Simulation summary

PET-OMAD-S+D3(BJ) (machine-learned potential) gives TiSi2C3 (space group P3m1) a formation energy per atom of -0.14 eV atom⁻¹.
HSE predicts that CsCoS2 (space group Immm) has a formation energy per atom of -0.86 eV atom⁻¹.
r²SCAN+D3(BJ)-ATM gives KAg3TiSe4 (space group P-43m) a static dielectric constant of 6.3.
GGA-PBEsol predicts that intermetallic Cr3Al (space group Pm-3n) has a frequency of the lowest Γ-point optical mode (negative values denote imaginary frequencies) of 173.8 1/cm.
r²SCAN gives La3LuN2Se2F2 (space group Cm) a CBM effective mass of 0.69 mₑ.
r²SCAN gives the barium yttrium copper sulfide BaYCuS3 (space group Cmcm) (applied [001]–[010] shear of +1.12%) a strain energy of 0.112 meV atom⁻¹ and a shear stress component of 0.138 GPa.
As measured, unstrained KNbO3 (P4mm) has a volume of 12.98 Å³/atom (diffraction). GGA-PBEsol predicts that rhombohedral KNbO3 (space group R3m) (+0.75% uniaxial strain along [1-100]) (remark: doubtful: the cells may differ in a second way, such as a distortion that only some of them made, so their differences needn't come from the stated change) has a mean atomic volume of 12.9 Å^3/atom.
PET-OMAD-S+D3(BJ) (machine-learned potential) gives Pb3Hg3S4Se2 (space group P3m1) a mean atomic volume of 29.8 Å^3/atom.
evGW@r²SCAN predicts that the cadmium tin zinc telluride CdSnZn2Te4 (space group I-4) has a calculated Eg of 1.19 eV.
PET-OMat-S (machine-learned potential) gives In2GaN2As (space group P3m1) (remark: without LO-TO splitting) a highest optical phonon frequency at Γ of 579 1/cm.
PET-MAD-S 1.6 (machine-learned potential) predicts that GeC (space group P42/mnm) has a mean atomic volume of 12.5 Å^3/atom.
HSE gives RbCaSbI6 (space group P312) (-0.75% isotropic strain within the (0001) plane) (remark: without LO-TO splitting) a highest optical phonon frequency at Γ of 187 1/cm.
HSE gives PbGe (space group Cm) a calculated Eg of 0.00 eV.
r²SCAN predicts that the cesium nickel fluoride Cs2NiF5 (space group P4/mmm) (uniaxial strain ∥ [001]: -3.6%, transverse dimensions constant) has a magnetic moment of 0.00 μB/atom.
r²SCAN gives the lanthanum oxide La2O3 (space group R-3c) a frequency of the lowest Γ-point optical mode (negative values denote imaginary frequencies) of 111.2 1/cm, a directionally averaged lattice thermal conductivity κL at room temperature of 5.419 W/m·K, a lattice contribution to the thermal conductivity normal to the c axis at room temperature of 5.793 W/m·K, a κL along the c axis at room temperature of 4.669 W/m·K and a κl,avg (300 K, no isotope scattering) of 5.419 W/m·K.
r²SCAN gives ordered Mg0.5Cd0.5O (space group R3m) (+3.6% equibiaxial strain in (0001), other strain components zero) an avg. NN distance rNN of 2.063 Å, a minimum first-shell coordination distance d_min of O of 1.973 Å and a longest O–neighbour distance in the first coordination sphere of 2.246 Å.